Calculated properties

Ge₃Si₃C₂ [Pmm2] | DFT (r2SCAN) | ΔH_f: 0.38 eV/atom
TaNb2Ru2N5 [P3m1] | SevenNet-l3i5 (machine-learned potential) (remark: without LO-TO splitting) | top zone-centre optical mode: 681 cm⁻¹
Ti6In2N [P-3m1] | DFT-PBEsol | ΔH_f: -0.64 eV/atom
PdCo₂Si₂ [P4/mbm] | r2SCAN+rVV10 | volume: 11.4 Å3/atom
AgInSe2 [P3m1] | DFT (r2SCAN) | volume: 28.4 Å3/atom; vs experimental value: AgInSe2 (I-42d): volume = 27.27 Å³/atom (diffraction)
V2Co3 [I4/mmm], at 8 GPa | DFT (r2SCAN) | lowest Γ-point phonon frequency excluding acoustic modes (imaginary reported as negative): 112.8 cm⁻¹
Pd3Cd [Pmm2] | hybrid DFT (HSE06) | calculated energy gap: 0.00 eV
Mg3BN3 [P63/mmc], +1% biaxial strain in the (11-20) plane, other dimensions held | RS-DDH | calculated energy gap: 3.22 eV
Mg₄SSeTe₂ [Cm] | DFT-PBEsol | static k value: 7.8
GaRb₄Br₅ [I4] | LAK | m_h* (harmonic average over directions): 1.865 mₑ
Bi₈Te₉S₃ [Pm] | PET-OMAD-S+D3(BJ) (machine-learned potential) | volume: 29.5 Å3/atom
Zr4PtAg [P4/mmm] | optB86b-vdW (remark: doubtful: it includes the strain energy of another functional's geometry) | ΔH_f: -0.43 eV/atom